1. ZnSnAs2 [R3m]: r²SCAN density of states within about 0.2 eV of the Fermi energy 0.034 states/eV per atom
2. SrCuH3 [Cmc21]: PET-OMAD-S (machine-learned potential) enthalpy of formation -0.4 eV per atom
3. orthorhombic TaNb3Au [Cmmm]: PBEsol bulk elastic modulus 192 GPa
4. trigonal RhPt2 [P-3m1]: r²SCAN atomic volume 15 Å³/atom
5. trigonal Mg2CdZn3Te6 [P3m1]: PBEsol harmonic mean of the directional hole effective masses 0.289 m_0, shear modulus (VRH average) 16.31 GPa, Young's modulus E in the Hill approximation 43.43 GPa, elastic stiffness constant C11 68.24 GPa, elastic stiffness constant C12 30.35 GPa
6. tetragonal BaRhCoP2 [I-4m2]: HSE06 calculated electronic band gap 0.0 eV
7. zinc blende indium(III) antimonide, uniaxially strained by +2% along [110]: HISS calculated Eg (direct) 0.620 eV, strain-induced change in total energy 3.331 meV per atom, σ (uniaxial, tension positive) 1.613 GPa; vs experiment: unstrained InSb (zinc blende, F-43m): band gap 0.24 eV
8. La2S3 [Pnma]: MACE-MPA-0+D3(BJ) (machine-learned potential) atomic volume 24 Å³/atom; vs experiment: volume 25.78 Å³/atom (diffraction)